First-principles data

| crystal | symmetry | case | theory | remark | result | experiment |
|---|---|---|---|---|---|---|
| SrTiB₂O₆ | R3̄ | - | an optimally tuned hybrid with spin-orbit coupling | - | theoretical electronic band gap 5.97 eV | - |
| MoO3 | Pc | - | r2SCAN+U | - | magnetization M 0.00 μB/atom | - |
| MgB₂O₄ (magnesium metaborate) | R3̄ | (0001) slab | DFT (r2SCAN) | - | VBM depth below vacuum 6.17 eV | - |
| CaGeO₃ (calcium metagermanate) | I4₁/a | - | hybrid DFT (HSE06) | - | theoretical electronic band gap 4.62 eV | - |
| TaSn₂Pb₄AsO₁₃ | P2₁ | temperature: 500 | DFT (r2SCAN) | - | r2SCAN-BTE phonon thermal conductivity at 500 K, maximised over all directions 1.12 W/mK; r2SCAN-BTE orientationally averaged lattice thermal conductivity at 500 K in the isotopically pure limit 1.09 W/mK; Γ_4ph/Γ_total of heat-carrying phonons at 500 K (r2SCAN, BTE) 21.4 %; phonon mean-free-path at a normalised accumulated thermal conductivity of 0.5 at 500 K (Peierls–Boltzmann equation, r²SCAN) 1.0 nm; aa component of the lattice thermal conductivity tensor at 500 K (BTE with r2SCAN force constants) 1.08 W/mK; BTE-calculated b-direction phonon thermal conductivity κph at 500 K in r2SCAN 1.12 W/mK | - |
| PtPHS | Pc | - | DFT (r2SCAN) | - | heat of formation -0.48 eV atom⁻¹ | - |
| NbVB2C | R3m | - | DFT (PBEsol) | - | heat of formation -0.66 eV atom⁻¹ | - |
| MgYLi₄P₃ | R3m | - | hybrid DFT (HSE06) | - | minimum direct CB1–CB2 splitting near the CBM (HSE06, up to 5 eV) 0.95 eV; limited density-of-states mass md for electrons with the HSE06 hybrid functional 1.28 m_e | - |
| GaCsP₂ | P2₁ | temperature: 900, bands: hse06, carriers: holes, doping: 19 | AMSET without the carriers' screening of phonons (r2SCAN's bands fitted to HSE06's, with spin-orbit coupling) | - | AMSET hole drift mobility at T = 900 K 2 cm² V⁻¹ s⁻¹; μh (AMSET, 900 K, second-best axis) 2 cm² V⁻¹ s⁻¹; ratio of POP to total scattering rate for holes in the pristine crystal at T = 900 K 86 %; hole POP scattering rate at 900 K (undoped crystal) 490.3 per ps; AMSET carrier mobility at a p-type doping level of 10¹⁹ cm⁻³ and T = 900 K 1 cm² V⁻¹ s⁻¹; p-type conductivity at p = 10¹⁹ cm⁻³ and 900 K (AMSET) 2 S/cm | - |
| Y₄P₂S | R3̄m | - | DFT (r2SCAN) | - | hyperbolic bandwidth 0.00 eV; C*ab 14; CIE 1976 lightness (L*) 62; colour coordinate a* 12; b* 7; smallest eigenvalue of the plasma frequency tensor 1.58 eV | - |
| ScLuSbAs | R3m | spin-orbit: if heavy | the Boltzmann equation for a metal (r2SCAN, scaled by Ziman's formula, with PBEsol's spin-orbit correction) | - | r2SCAN Ziman electron-phonon resistivity at 77 K, SOC-corrected where applicable 2.99 μΩ cm | - |
| Na2InIrS4 | R-3m | start: r²SCAN | G0W0 from r2SCAN | - | minimum over k of Ec(k) − Ev(k) in r2SCAN-based G0W0 2.50 eV; difference between the direct and fundamental band gaps (G0W0 from r2SCAN) 0.20 eV | - |
| TlIn3P4 | P-43m | (100) surface | r2SCAN+rVV10 | - | surface energy σ 0.87 J m⁻² | - |
| Ga₂Mn₆BaK₃As₈ | P3̄m1 | (011̄1) slab | DFT (r2SCAN) | - | surface energy σ 0.57 J m⁻² | - |
| AuCo₂CuO₄ | P6̄m2 | temperature: 300 | r2SCAN+U | - | r2SCAN+U Boltzmann-transport lattice thermal conductivity κl along the highest-κ direction at room temperature 80.77 W/mK; orientation-averaged κph at room temperature with all elements monoisotopic (Boltzmann transport, r2SCAN with a Hubbard U correction) 66.26 W/mK; r2SCAN+U BTE 4ph share of heat-carrying phonon scattering at room temperature 7.2 %; mean free path at which the normalized cumulative κph reaches 0.5 at room temperature in r²SCAN+U BTE calculations 82.5 nm; lattice thermal conductivity along the a axis at room temperature from the Boltzmann transport equation with r2SCAN+U 80.77 W/mK; lattice contribution to the thermal conductivity along b at room temperature (Peierls–Boltzmann equation, r2SCAN with a Hubbard U correction) 80.77 W/mK | - |
| BeZnSi₂N₄ | Pc | - | DFT (r2SCAN) | - | bulk modulus B0 221 GPa | - |
| ZnO₂ (zinc peroxide) | Pa3̄ | - | r2SCANh | - | magnetization M 0.00 μB/atom | - |
| calcite CaCO3 | R-3c | - | DFT (r2SCAN) | - | rigidity modulus 33 GPa; Young modulus 88 GPa | shear modulus = 31.7 GPa (calcite), Young's modulus = 84 GPa (calcite, polycrystal, quasi-isotropic average) |
| CeTa3Se6 | P6322 | - | hybrid DFT (HSE06) | - | theoretical minimum direct band gap 0.91 eV | - |
| Ti₃Mg₄O₁₀ | P1̄ | - | DFT (r2SCAN) | - | bulk modulus B0 171 GPa | - |
| PdSr₂O₃ | Immm | - | r2SCAN+rVV10 | - | volume per atom 14.9 A^3/atom | volume = 15.10 Å³/atom (diffraction) |
| Ruddlesden–Popper Ru₃Sr₄O₁₀ | Cmce | - | DFT (r2SCAN) | the magnetic order is undecided | maximum atomic magnetic moment μ_max 1.19 μ_B; magnetisation μ0M 0.32 T; magnitude of the spin polarisation P at the Fermi energy 100 %; lowest energy among non-FM spin configurations, referenced to FM 1 meV per magnetic atom | - |
| K4Ni3F10 | I4/mmm | - | r2SCAN+U | - | heat of formation -2.71 eV atom⁻¹ | - |
| Mn4Al3Si5 | P4mm | - | DFT (r2SCAN) | - | bulk modulus B0 185 GPa | - |
| Hf₃B₂C₂ | R3̄m | - | DFT (r2SCAN) | - | ρph(300 K) along the best-conducting direction (r2SCAN) 12.74 μΩ cm; resistivity anisotropy ρ_max/ρ_min (r2SCAN) 1.12; resistivity due to phonon scattering at 77 K, calculated with Ziman's formula 1.12 μΩ cm; r2SCAN relative temperature coefficient of the electron-phonon resistivity, d(ln ρ)/dT, at room temperature 0.502 % per K; Drude relaxation time at room temperature (r2SCAN) 20.0 fs; unscreened plasma frequency ωp from the r²SCAN functional 4.23 eV | - |
| SnP (tin monophosphide) | R3m | carriers: holes | HSE06 with spin-orbit coupling where it matters, averaged at 300 K, over all directions | - | average hole effective mass (HSE06) 0.22 m_e | - |
| Na6LiSc14As7S14 | P-3 | (12-32) surface | r2SCAN+rVV10 | - | VBM depth below vacuum 4.48 eV | - |
| Zn₃Mo | Pm3̄m | - | DFT (PBEsol) | - | bulk modulus B0 158 GPa | - |
| CoZn3 | P-6m2 | - | DFT (r2SCAN) | - | heat of formation 0.03 eV atom⁻¹ | - |
| Lu3GaN | Pm-3m | (310) surface | DFT (r2SCAN) | - | workfunction 3.25 eV | - |
| Ba₂AlNbO₆ (barium aluminum niobate) | Fm3̄m | temperature: 300 | DFT (r2SCAN) | - | phonon thermal conductivity along the c axis at room temperature from r2SCAN Boltzmann transport calculations 9.03 W/mK | - |
| ScIrB₂O₆ | R3̄ | temperature: 300 | DFT (r2SCAN) | - | phonon thermal conductivity along the c axis at room temperature from r2SCAN Boltzmann transport calculations 17.12 W/mK; phonon thermal conductivity divided by linear expansion coefficient at room temperature from r2SCAN 5.81 MW/m | - |